With HSE06@PBE, we obtain for InGa₂Se₃ (indium gallium selenide) [Cm] a calculated smallest direct gap of 1.324 eV.
With HSE06@PBE, we obtain for the (110) surface of stishovite (SiO2) [P42/mnm] (6.0 Å film) a calculated smallest direct gap of 6.062 eV. In the lab, bulk SiO2 (P42/mnm) shows an optical gap of 8.75 eV (single crystal, 290 K, optical absorption threshold).
With PBE0@PBE, we obtain for ordered Sn₀.₅Ge₀.₅O₂(010) surface [Cmmm] (13.1 Å thin film) a calculated smallest direct gap of 3.307 eV.
Calculations on In₃PAs₂(100) surface [I-4m2] (6.4 Å thin film) with DFT (PBEsol) yield a calculated smallest direct gap of 0.919 eV. As measured, bulk In3PAs2 (alloy, F-43m) has a band gap of 0.7 eV (0 K, transmission edge and photoluminescence).
With BLYP, we obtain for α-cristobalite-like CO₂(001) surface (4.2 Å thin film) a calculated smallest direct gap of 5.326 eV.
Calculations on a (110) slab of InAs (indium arsenide) (ca. 9 Å thick, outermost arsenic exchanged for antimony) with HSE06@PBE yield a calculated smallest direct gap of 1.184 eV.
Calculations on the (010) surface of beta-Ag2Te [P21/c] (6.6 Å film) with DFT (PBEsol) yield a calculated smallest direct gap of 0.483 eV.
With PBE+D3(BJ), we obtain for cubic AlN(110) surface [F-43m] (9.3 Å thin film) a calculated smallest direct gap of 2.925 eV. As measured, AlN (F-43m) has a smallest direct gap of 5.93 eV (film, spectroscopic ellipsometry).
With LAK, we obtain for Li₄PCl(11-20) surface [R-3m] (10.5 Å thin film) a calculated smallest direct gap of 1.663 eV.
With DFT (PBEsol), we obtain for the (0001) face of InGaO₃ (indium gallium oxide) [R-3] (18.8 Å thin film) a calculated smallest direct gap of 1.719 eV. In experiments on bulk InGaO3 (β-Ga2O3 type, C2/m), the band gap is 3.3 eV (approximate).
Calculations on a nanosheet of ordered SnS₀.₂₅Se₀.₅Te₀.₂₅ [Pm] (number of layers: 1) with HSE06@PBE yield a calculated smallest direct gap of 1.448 eV.
Calculations on α-HGaO₂(010) surface [Pnma] (7.4 Å thin film) with HSE06@PBE yield a calculated smallest direct gap of 4.300 eV. Experiment gives HGaO2 (α, orthorhombic, Pnma) an optical gap of 5.27 eV (direct allowed, sol-gel film on quartz annealed at 300 C, UV-VIS absorption).
With SCAN, we obtain for a nanosheet of WSSe [R3m] (number of layers: 2) a calculated smallest direct gap of 1.256 eV. Measurements on WSSe (alloy, P63/mmc) find an optical gap of 1.77 eV (1 layer, micro-photoluminescence peak).
Calculations on ordered Mg₀.₅Zn₀.₅Te [Pmn2₁] with PW91 yield a calculated smallest direct gap of 1.637 eV.
With DFT (PBEsol), we obtain for the (100) surface of ZnO [P42/mnm] (11.0 Å film) a calculated smallest direct gap of 0.956 eV. In experiments on bulk ZnO (P63mc), the band gap is 3.2 eV (bulk).
Calculations on anticotunnite Rb₂S(010) surface (7.6 Å thin film) with PBE0@PBE yield a calculated smallest direct gap of 2.977 eV.
Calculations on alpha-LiAlO₂ with HSE06@PBE yield a calculated smallest direct gap of 8.043 eV.
Calculations on polar orthorhombic HfO₂(100) surface [Pca2₁] (10.4 Å thin film) with HSE06@PBE yield a calculated smallest direct gap of 5.991 eV. When bulk HfO2 (phase not stated) is measured, the smallest direct gap is 5.9 eV.
Calculations on ordered Hf₀.₅Zr₀.₅O₂(010) surface [Pmmn] (7.1 Å thin film) with DFT (PBE) yield a calculated smallest direct gap of 3.534 eV.
With DFT (PBEsol), we obtain for Sr₂OS(11-20) surface [R-3m] (5.9 Å thin film) a calculated smallest direct gap of 1.563 eV.
Calculations on a sheet of ZrSnS4 [P2/m] (1 layer) with DFT (r2SCAN) yield a calculated smallest direct gap of 1.275 eV.
Calculations on ordered GaP₀.₅As₀.₅ [P3m1] with DFT-LDA yield a calculated smallest direct gap of 0.806 eV. As measured, GaP0.5As0.5 (alloy, F-43m) has a smallest direct gap of 2.04 eV (polycrystal, 1e+17 carriers per cm³, 300 K, electroreflectance).
With HSEsol, we obtain for ordered PbZr₀.₅Ti₀.₅O₃ [Amm2] a calculated smallest direct gap of 3.196 eV.
With HSE06@PBE, we obtain for the (0001) surface of beta-Si3N4 [P63/m] (4.4 Å film) a calculated smallest direct gap of 2.827 eV. As measured, bulk Si3N4 (γ, spinel, Fd-3m) has a band gap of 5.05 eV.